First-principles data

AsSbSeTe2 (R3m), sheet, 1-layer
functional: PBE+D3(BJ)
calculated band gap: 0.73 eV

ordered In0.75Al0.25N (Pm), C_N center (next to 1 Al and 3 In), site fraction 1/16
functional: DFT (PBEsol)
remark: doubtful: the moment doesn't fit the electron count, so bands are partly filled on this k-mesh
net spin moment of the cell: 0.632 μB
largest spin moment on one atom: 0.129 μB

InGaPSb (11-20) surface (P3m1), 6.3 Å thick film
functional: DFT (PBEsol)
electron affinity: 4.47 eV

BaCu3Ga4 (P4/mmm)
functional: SCAN
density of states within about 0.4 eV of the Fermi level: 0.422 states/eV per atom

CuZr2 (110) surface (C2/m), 6.0 Å thick film
functional: DFT (PBEsol)
surface energy: 1.85 J/m2

ordered Ga0.2Al0.8As (100) surface (Imm2), 8.0 Å thick film
functional: rSCAN
remark: doubtful: it includes the strain energy of another functional's geometry
surface energy: 0.82 J/m2

HfSSe (P3m1), sheet, 2-layer-thick film
functional: r2SCAN+rVV10
remark: doubtful
electron affinity: 5.01 eV

CrMoN2 (P-3m1)
functional: DFT (PBEsol)
volume: 8.8 Å³/atom

ordered Sc0.5Al0.5N (P3m1), neutral v_Sc center, 36 atoms per supercell
functional: DFT (PBE)
net spin moment of the cell: 1 μB
largest spin moment on one atom: 0.496 μB

TiSn2S3Se3 (R3)
functional: SevenNet-0+D3(BJ) (machine-learned potential)
elastic constant C44: 5.34 GPa
Poisson's ratio (Hill average): 0.341

marcasite-type OsAs2
functional: DFT (r2SCAN)
lattice constant a: 5.421 Å
lattice constant b: 6.208 Å
lattice constant c: 3.041 Å
experiment: a = 5.412, b = 6.19, c = 3.013 Å (diffraction, on the paper's own axes)

PtPd (100) surface (C2/m), 4.6 Å thick film
functional: PET-OMAD-S (machine-learned potential)
surface energy: 1.66 J/m2

ScYN2 (110) surface (P4/mmm), 7.0 Å thick film
functional: DFT (PBEsol)
remark: doubtful: the gap is so narrow that the bands may be crossed or inverted
calculated smallest direct gap: 0.048 eV

OsS2 (100) surface (Pnnm), 9.0 Å thick film
functional: DFT (PBE)
remark: doubtful: it includes the strain energy of another functional's geometry
surface energy: 2.06 J/m2

Bi3SbSe3Te3 (Pm), sheet, 1-layer
functional: DFT-LDA
remark: doubtful: it includes the strain energy of another functional's geometry
energy of formation: -0.20 eV/atom

Al2In2AsSb3 (Cmm2)
functional: DFT (r2SCAN)
highest zone-centre vibration of the computed cell: 319.8 cm⁻¹
energy of mixing from In4AsSb3 and Al4AsSb3 in the P-43m structure: 9.655 meV/atom